First-principles data

When the (111) surface of L12 Fe$_{3}$Ni (t$_{film}$ = 4.1 Å) is calculated with PBEsol, the mean NN distance is 2.457 angstrom, the height difference between the highest and lowest nuclei in the film is 2.119 angstrom and the shortest interatomic distance is 2.455 angstrom.
We ran PBEsol+D3 on the (100) surface of CdHgTe$_{2}$ in Pmn2$_{1}$ (t$_{film}$ = 6.9 Å) and found that its E$_{surf}$ is 0.39 J m-2.
We ran LDA on a sheet of WSSe in P-3m1 (1 layer) (remark: doubtful: it includes the strain energy of another functional's geometry) and found that its cleavage energy E$_{cl}$ is 0.33 J m-2.
We ran LDA on InGaS$_{2}$ in R3m and found that its average volume per atom is 22.8 Å³/atom.
We ran PBEsol on a substitutional Bi impurity at the Sn site in BaAg$_{2}$SnS$_{4}$ in I222 (substitution level 1/4) and found that its energy of substitution is 1.30 eV.
When the neutral Se self-interstitial in pyrite PdSe$_{2}$ (24-atom supercell, Pd-rich conditions) is calculated with vdW-DF-cx (remark: doubtful: it includes the strain energy of another functional's geometry), the defect formation enthalpy ΔH$_{f}$ is 3.34 eV.
When ScAl$_{2}$N$_{3}$ in Cc is calculated with MACE-MPA-0 (machine-learned potential), the heat of formation is -1.51 eV/atom.
We ran SevenNet-l3i5 (machine-learned potential) on Ta$_{2}$Mo$_{2}$CN in I-4m2 and found that its heat of formation is -0.42 eV/atom.
When an atomically thin sheet of bulk Janus 3R-MoSSe (thickness of 2 layers) is calculated with LDA (remark: doubtful), the E$_{vac}$ − E$_{VBM}$ is 4.91 eV.
When the (110) surface of LiGaS2 in I-42d (4.0 Å film) is calculated with HSE06@PBE, the computed energy band gap is 4.10 eV. As measured, bulk LiGaS2 (Pna21) has a band gap of 3.93 eV (300 K, optical absorption).
When the (11-20) surface of ZrWTi$_{2}$C$_{4}$ in R-3m (t$_{film}$ = 6.2 Å) is calculated with PBEsol, the electron work function is 3.70 eV.
When HfZrCl8 in P2 is calculated with GLLB-SC (remark: doubtful), the directionally averaged hole effective mass (harmonic mean) is 2.072 mₑ.
We ran PBE on a substitutional In impurity at the Ti site in TiSi$_{5}$C$_{6}$ in P3m1 (substitution level 1/4) (remark: doubtful) and found that its total spin magnetic moment of the cell is 0.393 μB and its largest on-site spin moment is 0.030 μB.
We ran PBE+D3(BJ) on InGa$_{5}$Te$_{5}$Se in Cm and found that its lattice parameter along the a axis is 17.21 angstrom, its unit-cell parameter b is 4.087 angstrom, its c-axis lattice parameter is 10.37 angstrom, its density ρ is 5.525 g cm⁻³, its mean NN distance is 2.581 angstrom and its lattice parameter β (conventional cell) is 103.4 deg.
When La$_{3}$Y$_{3}$TaNbO$_{14}$ in P1 is calculated with TPSS (remark: doubtful: it includes the strain energy of another functional's geometry), the energy relative to the composition-weighted average of La$_{3}$Y$_{3}$Ta$_{2}$O$_{14}$ and La$_{3}$Y$_{3}$Nb$_{2}$O$_{14}$ in their Pm forms is 0.005 meV per atom.
When an atomically thin sheet of Fe$_{2}$SeTe in P4mm (thickness of 4 layers) is calculated with rev-vdW-DF2 (remark: doubtful), the electron work function is 4.42 eV.